formula & symmetry & case & theory & average volume per atom [A^3/atom] & expt. \\
\hline
rutile TiO2 & P42/mnm & -1% uniaxial strain along [100] & CHGNet 0.3.0 (machine-learned potential) & 10.7 & unstrained TiO2 (P42/mnm): volume = 10.38 Å³/atom (diffraction) \\
NiPdCoFe$_3$ & Amm2 & ε_[001] = +1.5%, uniaxial & MACE-MPA-0 (machine-learned potential) & 12.4 & - \\
dhcp Al & - & - & DFT (LDA) & 15.7 & Al (Fm-3m): volume = 16.60 Å³/atom (diffraction) \\
Ti$_2$LaKO$_6$ & Cm & - & SevenNet-0 (machine-learned potential) & 12.3 & - \\
sinoite (Si$_2$N$_2$O) & - & - & PBE+D3(BJ) & 11.8 & volume = 11.76 Å³/atom (diffraction) \\
FeLi$_2$P$_2$Se$_6$ & P312 & - & DFT-PBE & 22.5 & - \\
Zn$_2$TlNaF$_6$ & Pmm2 & external pressure of 7.5 GPa & WC & 12.3 & - \\
HfZr4WN6 & Pm & - & MACE-MPA-0 (machine-learned potential) & 11.8 & - \\
ordered In$_{0.75}$Ga$_{0.25}$AlO$_3$ & R3 & external pressure of 20 GPa & DFT-PBEsol & 9.1 & - \\
ZrTiO4 & Pmma & -1.5% uniaxial strain along [010] & DFT-PBEsol & 12.7 & - \\
Al$_2$In$_3$Sc$_2$N$_7$ & R3m & - & DFT-PBEsol & 11.0 & - \\
TiMoCN & R3m & - & PET-MAD-S 1.6 (machine-learned potential) & 10.0 & - \\